With HSE, we obtain for the (001) face of Na3(HSO4)(SO4) (P21/c) (terminated by O over Na (out of NaO), O (out of NaO) and SO, from the bulk band edges) an electron affinity (EA) of 0.28 eV.
Calculations on the (011) Pb2HgCrO6 surface (P-1) (terminated by Pb (out of PbO) over O (out of PbO) and Hg, from the bulk band edges) with HSE yield an electron affinity (EA) of 2.93 eV.
With r²SCAN, we obtain for the (101) BaCu2O3 surface (Cmmm) (terminated by BaCu2O3 over BaCu2O3, from the bulk band edges) an electron affinity (EA) of 3.07 eV.
Calculations on the (001) Cs2HgI4 surface (P21/m) (terminated by Cs over I, from the bulk band edges) with HSE yield an electron affinity (EA) of 2.73 eV.
Experiment gives BaSi2 (Pnma) an electron affinity of 3.2 eV (film). Calculations on the (010) orthorhombic BaSi2 surface (terminated by Si over Ba2Si2, from the bulk band edges) with HSE yield an electron affinity (EA) of 2.82 eV.
Calculations on the (20-1) Ag3P11 surface (Cm) (terminated by 2 P over Ag, from the bulk band edges) with r²SCAN yield an electron affinity (EA) of 3.84 eV.
With r2SCAN+U, we obtain for the (100) surface of BaNi(SO4)2 (C2/m) (ending in O over O and S, from the bulk band edges) an electron affinity (EA) of 3.60 eV.
With r2SCAN+rVV10, we obtain for the (100) Ba2LaAlTe5 surface (Cmc21) (terminated by a half layer of Ba2LaAlTe5 over Ba2LaAlTe5, from the bulk band edges) an electron affinity (EA) of 3.37 eV.
Calculations on the (110) luzonite-type InGa3N4 surface (terminated by InGaN2 over N, from the bulk band edges) with r²SCAN yield an electron affinity (EA) of 4.12 eV.
With HSE, we obtain for the (110) C20H12FeN8Pd surface (P-1) (terminated by N (out of C2HN) over H, H, C2H (out of C2HN) and C, from the bulk band edges) an electron affinity (EA) of 3.19 eV.
With HSE, we obtain for the (112) Ba2CuWO6 surface (I4/mmm) (terminated by a half layer of O over O and Ba2CuWO2, from the bulk band edges) an electron affinity (EA) of 3.34 eV.
With HSE, we obtain for the (311) DyPtSb surface (F-43m) (terminated by a half layer of Dy over Pt, from the bulk band edges) (remark: 4f levels left out) an electron affinity (EA) of 2.77 eV.
Calculations on the (121) orthorhombic SmCoO3 surface (terminated by 4 O over O, from the bulk band edges) with r2SCAN+U (remark: 4f levels left out) yield an electron affinity (EA) of 4.99 eV.
With HSE, we obtain for the (01-12) LaFeN2 surface (P3121) (terminated by N over N and FeN, from the bulk band edges) an electron affinity (EA) of 2.36 eV.
With r2SCAN+rVV10, we obtain for the (110) CuZn2GaTe4 surface (I-42m) (terminated by Zn2Te2 over CuGaTe2, from the bulk band edges) an electron affinity (EA) of 3.84 eV.
Calculations on the (010) SrGa2S4 surface (Fddd) (terminated by S over Ga, from the bulk band edges) with HSE yield an electron affinity (EA) of 3.32 eV.